First-principles data

## TaNbN2 [P-6m2]
r2SCAN results
mean atomic volume: 10.8 A^3/atom

## stishovite (silica), at 8 GPa
GW (G0W0@PBE) results
theoretical E_g: 8.42 eV
measured: SiO2 (P42/mnm) at ambient pressure: optical gap 8.75 eV (single crystal, 290 K, optical absorption threshold)

## zinc-blende ZnSe, at 1 GPa
PBE+D3(BJ) results
mean atomic volume: 22.5 A^3/atom
measured: ZnSe (F-43m) at ambient pressure: volume 22.55 Å³/atom (diffraction)

## rhombohedral bismuth, at 2 GPa
PET-OMAD-S (machine-learned potential) results
mean atomic volume: 32.6 A^3/atom
measured: Bi (R-3m) at ambient pressure: volume 35.38 Å³/atom (diffraction)

## rock-salt sodium fluoride [No. 225]
LDA results
mean atomic volume: 11.4 A^3/atom
measured: volume 12.44 Å³/atom (303 K, diffraction)

## Ta2MoN3 [P-6m2]
PBE results
mean atomic volume: 10.7 A^3/atom

## beta-cobalt aluminide
PBEsol results
bulk resistivity × MFP, c direction: 17.27 10⁻¹⁶ Ω m²

## MgCaO2 [No. 166]
PBE results
mean atomic volume: 12.0 A^3/atom

## CaCd [No. 221], on the lattice of SrCd
r2SCAN results
elastic tensor component C44: 18.25 GPa
Drude ħω_p (rms average over x, y and z): 6.171 eV
directionally averaged resistivity–mean free path product: 11.46 10⁻¹⁶ Ω m²
Poisson's ratio (Hill): 0.142
polycrystalline P-wave velocity: 2.991 km/s
polycrystalline transverse sound velocity: 1.932 km/s

## AgCuSn2 [No. 164]
SevenNet-0 (machine-learned potential) results
enthalpy of formation: -0.02 eV per atom

## zinc oxide [No. 216], at 3 GPa
PBE0@PBE results
theoretical E_g (direct): 3.225 eV
measured: ZnO (zinc blende, F-43m) at ambient pressure: band gap 3.27 eV

## wurtzite AlN [P63mc], at 8 GPa
PBEsol results
lowest zone-center optical phonon frequency (negative if imaginary): 235.4 cm-1

## rhodium dioxide [No. 136], at 3 GPa
PBEsol results
theoretical E_g: 0.00 eV

## A15 Mo3Al
PBE results
mean atomic volume: 15.3 A^3/atom

## AlB2N2P [No. 119], -3.6% uniaxial strain along [100]
PBEsol results
remark: doubtful
c-axis κ_lat at 300 K: 79.19 W m-1 K-1

## Ag3Pt [No. 221]
PET-OMAD-S (machine-learned potential) results
polycrystalline transverse sound velocity: 1.793 km/s
Debye temperature (elastic): 238.3 K

## B2 RuAl [Pm-3m]
PW91 results
density of states N(E) averaged over approximately E_F ± 0.2 eV: 0.816 states/eV per atom
average electron speed at the Fermi level: 5.427 10⁵ m/s

## ordered AlAs0.5Sb0.5 [No. 115], +2.4% uniaxial strain along [001]
PBEsol results
theoretical E_g (direct): 0.605 eV

## YScAlN3 [No. 156]
PBEsol results
remark: without LO-TO splitting
ω_max(Γ): 660 cm-1

## CaCuO2 [No. 123]
r2SCAN results
remark: without LO-TO splitting
ω_max(Γ): 600 cm-1
measured: CaCuO2 (infinite-layer, P4/mmm): highest zone-centre phonon 573 cm⁻¹ (film, 300 K, infrared reflectivity)

## Ru2GeSi [P4/mmm]
PET-OMat-S (machine-learned potential) results
enthalpy of formation: -0.41 eV per atom

## ordered Sc0.5Ga0.5N [No. 166], +1% biaxial strain in the (0001) plane
PET-MAD-S 1.6 (machine-learned potential) results
energy relative to the unstrained structure: 3.403 meV atom⁻¹
direction-averaged in-plane stress σ_ip (positive for tension): 5.187 GPa

## gallium-I, at 10 GPa
MACE-MPA-0 (machine-learned potential) results
remark: without LO-TO splitting
ω_max(Γ): 276 cm-1
measured: Ga (Cmce) at ambient pressure: highest zone-centre phonon 246 cm⁻¹ (Raman scattering)

## B3 beryllium telluride
WC results
hole effective mass (harmonic mean over directions): 0.277 m_0